ordered W0.5Mo0.5O3 in #2, no spin by r2SCAN -> atomic volume 13.4 Å^3/atom
Rh2As in #225 by r2SCAN, from the Fermi surface -> mean plasma frequency 6.34 eV
Tm19S24 in #12 by r2SCAN -> formation enthalpy -2.34 eV atom⁻¹
NdZn4Ge in #187 by r2SCAN -> elastic shear modulus 31.6 GPa, elastic modulus (E) 83.8 GPa
CsInWO4BrCl in #2 by HSE06 -> calculated E_g 4.69 eV
beta-zinc molybdate by HSE06 -> formation enthalpy -1.79 eV atom⁻¹ [measured: ZnMoO4 (P-1): formation enthalpy -1139.7 kJ/mol]
IrPtP3S in #4, temperature: 300 by Boltzmann equation in r2SCAN -> average lattice thermal conductivity at room temperature (r2SCAN) 47.9 W/(m·K), lowest principal lattice thermal conductivity at room temperature from the phonon Boltzmann equation with r2SCAN force constants 45.40 W/(m·K), lattice thermal conductivity anisotropy ratio κ_max/κ_min at room temperature (BTE, r2SCAN) 1.11, mean phonon Γ/ω at room temperature (r2SCAN BTE) 0.19 %, ratio of coherence conductivity κ_c to total lattice thermal conductivity κ_L at room temperature (BTE with the r2SCAN functional) 0.09 %
NOF3 in R3m by r2SCAN+rVV10 -> B_0 6 GPa
LaSiI in P-3m1 by r2SCAN -> middle principal plasma frequency normalised by the highest 1, solar absorptivity of a planar surface 55 %, T_vis (daylight, 200 nm thick film) 1 %, localized surface plasmon resonance quality factor −ε_1/ε_2 at 555 nm 0.00, spectral reflectance at 555 nm 28 %, polarised reflectance contrast ΔR at 555 nm 9 points
rock-salt SiC in Fm-3m by r2SCAN -> atomic volume 8.2 Å^3/atom [measured: SiC (R3m): volume 10.35 Å³/atom (diffraction)]
calcium gallate (CaGa2O4) in #227 by HSE06 -> calculated lowest direct bandgap 4.59 eV, calculated energy gap including spin-orbit interaction 4.55 eV
alpha-lead orthovanadate by a switching path (energies and Berry phases in r2SCAN+U) -> intrinsic ferroelectric switching field E_sw 8.4 MV/cm
PrMoN3 in #80, temperature: 300 by Boltzmann equation in r2SCAN -> mode-averaged phonon linewidth normalized by frequency at room temperature with the r2SCAN meta-GGA 2.8 %, ratio of coherence conductivity κ_c to total lattice thermal conductivity κ_L at room temperature (BTE with the r2SCAN functional) 45.76 %
BaAg2(11-22) slab in #191 by r2SCAN -> surface energy per unit area 0.56 J/m2
ordered Cd0.5Zn0.5O in #156 by r2SCAN's bands fitted to HSE06's (with spin-orbit coupling) -> HSE06+SOC band gap of the bands used 1.48 eV
Li2HgSiSe4 in #31, carriers: holes, per-atom: 0.05 by r2SCAN -> superconducting critical temperature T_c at a hole concentration of 0.05 per atom in r2SCAN 1.1 K, r2SCAN superconducting transition temperature from anisotropic theory with 0.05 holes per atom 1.2 K, electron-phonon coupling strength calculated with r2SCAN at a hole concentration of 0.05 per atom 0.54, logarithmic average phonon frequency ω_log at 0.05 holes per atom in r2SCAN 8.5 meV
NaY6Bi2MgTe6 in P3m1 by r2SCAN -> room-temperature resistivity 70.2 μΩ cm
gadolinium tungstate (Gd2W3O12) in #60 by r2SCAN -> B_0 34 GPa
Sc3TaN4 in #156 by r2SCAN -> formation enthalpy -1.96 eV atom⁻¹
ordered NiIn0.5Ga0.5 in #25, compare: mixture by LDA against the same mixture relaxed again -> LDA energy relative to the mixture of competing phases 59 meV/atom
MgNb6O16 in P1, temperature: 300 by Boltzmann equation in r2SCAN -> average lattice thermal conductivity at room temperature (r2SCAN) 3.48 W/(m·K), lowest principal lattice thermal conductivity at room temperature from the phonon Boltzmann equation with r2SCAN force constants 3.17 W/(m·K), lattice thermal conductivity anisotropy ratio κ_max/κ_min at room temperature (BTE, r2SCAN) 1.17, mode-averaged phonon linewidth normalized by frequency at room temperature with the r2SCAN meta-GGA 3.0 %, ratio of coherence conductivity κ_c to total lattice thermal conductivity κ_L at room temperature (BTE with the r2SCAN functional) 26.18 %
Be4Ti5B8O26 in #82 by r2SCAN+U -> atomic volume 8.2 Å^3/atom
orthorhombic perovskite samarium scandate by Boltzmann equation in r2SCAN -> ratio of coherence conductivity κ_c to total lattice thermal conductivity κ_L at room temperature (BTE with the r2SCAN functional) 9.00 %, lattice thermal conductivity anisotropy ratio κ_max/κ_min at room temperature (BTE, r2SCAN) 1.19, lowest principal lattice thermal conductivity at room temperature from the phonon Boltzmann equation with r2SCAN force constants 4.21 W/(m·K), mean phonon Γ/ω at room temperature (r2SCAN BTE) 2.60 %, Tr(κ_L)/3 at room temperature from DFT (r2SCAN) and the Boltzmann transport equation 4.58 W/(m·K)
Y3CS in #12 by PBEsol -> atomic volume 21.7 Å^3/atom
As2Te2O9 in #167 by r2SCAN -> elastic shear modulus 46 GPa, elastic modulus (E) 122 GPa
NaCaAg2 in #225 by r2SCAN -> atomic volume 23.6 Å^3/atom
Pd4Au6Po4Te7 in P-3m1 by r2SCAN, intrinsic part, bands filled at 300 K -> spin Hall conductivity σ_SH from the r2SCAN meta-GGA 924 ħ/e S/cm, r2SCAN spin Hall conductivity with spin polarization parallel to the spin current 125 ħ/e S/cm
SrCaIn4Sb2As2 in P21/m, (001) surface by r2SCAN+rVV10 -> surface energy per unit area 0.47 J/m2
InSnS2 in R-3m by r2SCAN+rVV10 -> hyperbolic bandwidth 0.00 eV, C* 13, CIELAB lightness 73, CIELAB red–green component -7, b* value 11, minimum ħω_p over polarizations 4.90 eV
Zr8Tc(21-31) slab in #148 by r2SCAN -> vacuum work function 3.51 eV
Hg3Te2I2(100) slab in #199 by r2SCAN+rVV10 -> surface energy per unit area 0.32 J/m2
CoSbSe in Pca21 by r2SCAN -> formation enthalpy -0.27 eV atom⁻¹